Computed values

| Formula | Space group | System | Theory | Result | experiment |
|---|---|---|---|---|---|
| UPtAl | P-62m | - | HSE06 | calculated E_gap 0.00 eV | band gap 0 eV (a metal, no gap) |
| ordered Ga0.5Al0.5P0.25As0.75 | Fmm2, orthorhombic | Te_As (site 1 of 2), 1/12 substitution | HSE06 | calculated largest energy gap near the Fermi level 1.852 eV; calculated energy separation between the highest filled and lowest empty states 0.000 eV | - |
| Mn3Fe2Pd2Ni3 | P4mm, tetragonal | - | r2SCAN | mean density of states in a window of roughly ±0.4 eV centred on E_F 0.539 states/eV per atom; spin polarization near the Fermi level -52.24 %; highest spin moment of any atom 3.954 μB | - |
| Cd5ZnO6 | C2/m, monoclinic | (010) face, 4.9 Å thin film | PBEsol | surface energy γ 1.33 J m-2 | - |